{"formula": "rhombohedral BeHgS₂", "sg": "No. 160", "xc": "DFT (PBEsol)", "Debye temperature from elastic wave velocities [K]": 274.6}
{"formula": "cubic PbSc₃S₄", "sg": "No. 221", "xc": "DFT-LDA", "Debye temperature from elastic wave velocities [K]": 393.5}
{"formula": "tetragonal Al₂GaN₂As", "sg": "No. 119", "xc": "DFT (PBEsol)", "Debye temperature from elastic wave velocities [K]": 489.7}
{"formula": "orthorhombic AlIn₂As₃", "sg": "No. 44", "xc": "PET-OMAD-S (machine-learned potential)", "Debye temperature from elastic wave velocities [K]": 258.4}
{"formula": "hexagonal Mo₂CSi", "sg": "No. 187", "xc": "r2SCAN meta-GGA", "Debye temperature from elastic wave velocities [K]": 645.0}
{"formula": "tetragonal TiSiCN", "sg": "No. 123", "xc": "DFT (PBEsol)", "Debye temperature from elastic wave velocities [K]": 893.6}
{"formula": "cubic ordered AgBr₀.₇₅Cl₀.₂₅", "sg": "No. 221", "xc": "GFN1-xTB (tight binding)", "Debye temperature from elastic wave velocities [K]": 147.2}
{"formula": "tetragonal YGaN₂", "sg": "No. 115", "xc": "LAK", "Debye temperature from elastic wave velocities [K]": 370.8}
{"formula": "TaNb", "sg": "Pm-3m", "xc": "r2SCAN meta-GGA", "Debye temperature from elastic wave velocities [K]": 249.8, "experiment": "TaNb (alloy, Im-3m): Debye temperature = 260 K (calorimetric, low-temperature specific heat)"}